Simulation summary

Task: estimate the PBEsol result for ZrIr2Zn [Fm-3m].
Answer: density of states within about 0.2 eV of the Fermi level 0.126 states/eV per atom, Drude plasma energy (mean over directions) 2.215 eV and resistivity times mean free path, ρλ (mean over directions) 63.36 10⁻¹⁶ Ω m²

Q: What does r2SCAN give for Ba3CaFe2O9 [P-3m1] (remark: not the ground state; doubtful)?
A: The hole mass (harmonic mean over directions) is 1.430 m_e.

Task: estimate the LDA result for hexagonal close-packed palladium.
Answer: density of states within about 0.2 eV of the Fermi level 2.274 states/eV per atom and mean Fermi velocity 2.633 10⁵ m/s

Task: estimate the mBEEF result for NaGaIn2I6 [R-3].
Answer: calculated band gap 0.89 eV

Task: estimate the r²SCAN+D3(BJ) result for thortveitite-type indium disilicate (uniaxial strain ε = -2% along [001]).
Answer: volume 11.8 Å³/atom
Experiment gives unstrained In2Si2O7 (C2/m) a volume of 11.89 Å³/atom (300 K, diffraction).

Task: estimate the HSE06 result for Ge4Si3C [Pm] (-2.4% (100) biaxial strain).
Answer: density of states within about 0.2 eV of the Fermi level 0.068 states/eV per atom, energy relative to the unstrained cell 15.26 meV/atom and mean in-plane stress, positive in tension -5.696 GPa

Task: estimate the BEEF-vdW result for Mg3Sc4Ir [P4/mmm] (remark: doubtful).
Answer: largest spin moment on one atom 0.168 μB

Task: estimate the rigid-ion Morse (force field) result for Mg2GeO4 [Imma].
Answer: elastic Debye temperature 624.7 K

Task: estimate the PBEsol+U result for Sr2CuInO3Te [P4/nmm].
Answer: calculated band gap 0.33 eV

Task: estimate the r2SCAN result for LiSr2CuO4 [P4/mmm].
Answer: mean lattice thermal conductivity at 300 K 6.398 W/(m K), lattice thermal conductivity across the c axis at 300 K 5.811 W/(m K), lattice thermal conductivity along the c axis at 300 K 7.572 W/(m K) and mean lattice thermal conductivity at 300 K with a single isotope of each element 6.458 W/(m K)

Task: estimate the r²SCAN+rVV10 result for Zr2CoSi2 [Immm].
Answer: density of states within about 0.2 eV of the Fermi level 0.546 states/eV per atom

Task: estimate the r2SCAN result for BaMgBiH [P3m1].
Answer: formation energy -0.80 eV/atom

Task: estimate the mBEEF result for Zr2CoIr3In2 [C222].
Answer: density of states within about 0.2 eV of the Fermi level 0.282 states/eV per atom

Q: What does PBEsol on HSE06 bands + SOC give for SrZn2As2 [P-3m1]?
A: The electron mobility at 300 K (mean over directions) is 309.8 cm²/(V s), the electron mobility at 300 K (in the basal plane) is 459.4 cm²/(V s), the electron mobility at 300 K (along c) is 10.57 cm²/(V s), the hole mobility at 300 K (mean over directions) is 266.8 cm²/(V s), the hole mobility at 300 K (in the basal plane) is 329.2 cm²/(V s) and the hole mobility at 300 K (along c) is 142.1 cm²/(V s).

Q: What does PET-MAD-S 1.6 (machine-learned potential) give for Zr2VN [Immm]?
A: The formation energy is -0.85 eV/atom.

Q: What does PBEsol give for V5Ni [P-1]?
A: The density of states within about 0.4 eV of the Fermi level is 1.093 states/eV per atom and the highest zone-centre vibration of the computed cell is 315.2 cm⁻¹.